DFT results

According to DFT-HSE06, MgCoMn2B [P4/mmm] has a volume per atom of 14.0 A^3/atom.
At the r2SCAN+D3(BJ) level, Al₆Se₅S [P3m1] (P = 2 GPa) shows a volume per atom of 23.0 A^3/atom.
According to DFT-PBEsol, Ti₅Ru₆ [Immm] (ε_biax = -2% in the (100) plane) has a volume per atom of 14.4 A^3/atom.
According to DFT-PBEsol, Cu₂GeTe₃ [Cm] (Imm2 ordered phase) has a volume per atom of 26.3 A^3/atom.
According to DFT-HSE06, PbTaNbO₆ [P1̄] (33% unlike-species pairs, P1̄ ordering) has a volume per atom of 14.9 A^3/atom.
According to rVV10, ZrTaSe2Te2 [P-3m1] (at 1 GPa) has a volume per atom of 26.2 A^3/atom.
According to N12, NiBiNO [P4/nmm] (at 6 GPa) has a volume per atom of 12.5 A^3/atom.
At the DFT-PBEsol level, Mg₂VO₃ [C2/m] shows a volume per atom of 9.3 A^3/atom.
According to DFT-HSE06, BaTiAs₂O₈ [P3̄] (ε_biax = +4.5% in the (0001) plane) has a volume per atom of 15.4 A^3/atom.
At the MACE-MPA-0 (machine-learned potential) level, Cu₂CoSiSe₄ [Pmn2₁] (remark: not the ground state) shows a volume per atom of 21.2 A^3/atom.
According to DFT-PBEsol, CuBS2 [P21] (+1.5% uniaxial strain along [001]) has a volume per atom of 15.3 A^3/atom.
At the OFR2 level, ZrRhPdCu [Pmmm] shows a volume per atom of 14.9 A^3/atom.
At the DFT-HSE06 level, CoIn₂ [Fm3̄m] (remark: doubtful: a missing or small moment may come from starting with too little spin, or none) shows a volume per atom of 19.2 A^3/atom. As measured, CoIn2 (Fddd) has a volume of 18.46 Å³/atom (diffraction).
At the DFT-r2SCAN level, SnTe₃ [P4/nmm] shows a volume per atom of 32.2 A^3/atom.
At the DFT-PBEsol level, YGa₃ [Pm3̄m] shows a volume per atom of 18.6 A^3/atom.
At the PET-OMAD-S (machine-learned potential) level, GaAlPSb [P3m1] shows a volume per atom of 24.4 A^3/atom.
According to DFT-PBEsol, B₈P₆SbAs [Amm2] (-2.4% uniaxial deformation along [001]) has a volume per atom of 12.3 A^3/atom.
At the rev-vdW-DF2 level, Se₃S [P1] shows a volume per atom of 27.4 A^3/atom.
According to rev-vdW-DF2, CCl₂F₂ [Fdd2] (P = 3 GPa) has a volume per atom of 16.3 A^3/atom.
According to DFT-PBEsol, Ti₄PbN₂ [Cmcm] has a volume per atom of 13.3 A^3/atom.
At the DFT-HSE06 level, LaSi₃ [Pm3̄m] shows a volume per atom of 19.7 A^3/atom.
At the DFT-PBEsol level, Sc₂Pd₂Pb [P4/mbm] (ε_biax = +3% in the (110) plane) shows a volume per atom of 19.6 A^3/atom.
According to SevenNet-0 (machine-learned potential), Li2TeF6 [P-31m] (P-31m order with 67% unlike pairs) has a volume per atom of 12.1 A^3/atom.
According to DFT-r2SCAN, Ru7Ni [Fm-3m] has a volume per atom of 13.3 A^3/atom.
At the DFT-PBEsol level, Ni₁₂AlP₃ [P4/mmm] (P = 12 GPa) shows a volume per atom of 9.9 A^3/atom.
At the DFT-HSE06 level, AgCu₃Al₃ [I4mm] shows a volume per atom of 14.0 A^3/atom.
According to MACE-MPA-0 (machine-learned potential), Pd₆AuCu [P4/mmm] (-2.4% uniaxial deformation along [001]) has a volume per atom of 15.3 A^3/atom.
At the PET-OMat-S (machine-learned potential) level, ZrCo₆Ge₄Si₂ [P6̄m2] (ε_biax = +1% in the (0001) plane) shows a volume per atom of 13.1 A^3/atom.
At the rev-vdW-DF2 level, Sn₂HfH₈ [C2/m] shows a volume per atom of 11.3 A^3/atom.
At the SCAN+rVV10 level, ScTiN [P6̄m2] (P = 10 GPa) shows a volume per atom of 13.0 A^3/atom.
At the DFT-PBEsol level, ordered Cd₀.₅Zn₀.₅O [I4₁/amd] (P = 2.5 GPa) shows a volume per atom of 11.3 A^3/atom.
According to DFT-PBEsol, Ba₂AuCuAs₂ [P6̄m2] (P = 8 GPa) has a volume per atom of 23.1 A^3/atom.